DFT results

When ε-Ti2N (space group P42/mnm) (-0.5% biaxial strain in the (001) plane) is calculated with DFT (PBE), the cell volume per atom is 12.3 Å³/atom. Experimentally, unstrained Ti2N (P42/mnm) has a volume of 12.37 Å³/atom (diffraction).
We ran DFT (PBEsol) on monoclinic SnGe2O6 (space group C2, #5) (-1% biaxial strain in the (010) plane) and found that its cell volume per atom is 14.5 Å³/atom.
We ran rev-vdW-DF2 on 3R-MoSSe (-2% uniaxial strain along [11-20]) and found that its cell volume per atom is 19.2 Å³/atom.
When BiCrO3 (space group P4mm) is calculated with DFT (PBE) (remark: not the ground state), the cell volume per atom is 12.4 Å³/atom. Experimentally, BiCrO3 (C2/c) has a volume of 11.79 Å³/atom (130 K, diffraction).
We ran SevenNet-l3i5 (machine-learned potential) on Ba3Zr2O7 (space group I4/mmm) and found that its cell volume per atom is 16.7 Å³/atom.
We ran DFT (PBE) on InSc2N3 (space group P-3m1) and found that its cell volume per atom is 12.0 Å³/atom.
We ran DFT (r2SCAN) on cubic Ca2OsH6 (space group Fm-3m, #225) (+1% biaxial strain in the (110) plane) and found that its cell volume per atom is 10.6 Å³/atom.
When 1T-hafnium(IV) selenide is calculated with optB88-vdW, the cell volume per atom is 25.7 Å³/atom.